Simulation summary

- NaBa$_2$Ni$_3$O$_6$ (Fmmm): r2SCAN cell length a 8.296 Å, lattice constant b 11.20 Å, lattice parameter c 14.32 Å; vs experiment: a = 8.31, b = 11.22, c = 14.397 Å (diffraction, on the paper's own axes)
- Mn2YPN (No. 63), (100) face, 3.6 Å thick film: r2SCAN spin polarization near the Fermi level 12.97 %, max. atomic spin moment m$_s$ 3.804 μ_B
- CuHg$_2$AlTe$_4$ (Pmn2$_1$): r2SCAN heat of formation -0.30 eV/atom
- CaScCu2Ga2 (P-3m1): HSE06 calculated E$_g$ 0.00 eV
- Y3Si4 (Cmcm), Ge substituting for Si (next to 2 Si), 1 in 16: PET-OMat-S (machine-learned potential) ΔE$_{sub}$ -0.04 eV
- L12 TaIr$_3$, Bi substituting for Ta (BiTa), site fraction 1/8: r2SCAN ΔE$_{sub}$ 4.51 eV
- MgPbS$_2$(1 0 0) slab (C2/m), film thickness 14.0 Å: PBEsol calculated E$_g$ 1.14 eV
- Pt$_2$CuZn(11$\bar{2}$0) slab (R$\bar{3}$m), film thickness 6.9 Å: PBEsol vacuum work function 4.77 eV
- Zn2PBr (I-42d), neutral Br vacancy, 32-atom cell, from the pure elements: PBEsol energy of formation 3.67 eV
- Mg$_4$Au$_3$Bi (R$\bar{3}$m), neutral C at an interstitial site (C$_{i}$), periodic cell with 32 atoms: r2SCAN maximum host-atom displacement 1.009 Å
- D024 ZrPt$_3$(0001) slab, film thickness 20.8 Å: r2SCAN density of states within about 0.2 eV of the Fermi energy 0.278 states/eV per atom
- CrOCl (Pmmn), sheet, 2 layers: r2SCAN max. atomic spin moment m$_s$ 2.912 μ_B
- ZrTaS$_2$Te$_2$ (P3m1): optB88-vdW density of states within about 0.4 eV of the Fermi energy 0.488 states/eV per atom
- Mg$_8$PdAu$_2$ (Immm): LDA density of states within about 0.4 eV of the Fermi energy 0.342 states/eV per atom
- alpha-LiNbWO$_6$(1 0 0) slab, film thickness 9.4 Å: sX-LDA ionization potential (IP) 9.16 eV
- InAl2B2As5 (R3m), (11-20) surface, 7.6 Å film: HISS electron affinity 4.06 eV
- orthorhombic AgInSe$_2$: HSE06 calculated E$_g$ 1.11 eV; vs experiment: AgInSe2 (I-42d): band gap = 1.2 eV (powder, optical band gap)
- Pb$_3$S$_2$Se(0 1 0) slab (C2/c), film thickness 19.0 Å: sX-LDA ionization potential (IP) 4.73 eV
- La$_4$AlSn$_3$ (Pmm2), Ge substituting for Al (GeAl), site fraction 1/4: LDA (remark: doubtful: it includes the strain energy of another functional's geometry) ΔE$_{sub}$ -0.87 eV
- In$_2$Al$_2$GaP$_3$S$_3$ (Pmm2): r2SCAN heat of formation -0.72 eV/atom
- TaRh$_3$(0001) slab (P6$_3$/mmc), film thickness 4.4 Å: PBEsol+DMFT largest long-lived d-shell local moment in the paramagnetic state 0.129 μ_B, largest instantaneous d-electron local moment 1.267 μ_B, m*/m$_{band}$ 1.189
- Y$_4$PoTe$_3$ (Pm$\bar{3}$m): HSE06 density of states within about 0.4 eV of the Fermi energy 0.602 states/eV per atom, arithmetic mean of the Voigt and Reuss shear moduli 18.15 GPa, E$_{VRH}$ 49.79 GPa, Poisson's ratio (Hill) 0.372
- Ba$_3$Sr$_2$Pd (Immm): BEEF-vdW (remark: doubtful: it includes the strain energy of another functional's geometry) heat of formation -0.23 eV/atom
- Zn$_5$In$_2$TeSe$_7$ (Cm): r2SCAN CBM effective mass 0.13 m₀